How well do first-principles methods describe CsK2BiCl6 (C2/c)?

Volume
- calculated, r2SCAN+rVV10: 30.84 Å³/atom
- expt.: 31.78 Å³/atom (diffraction)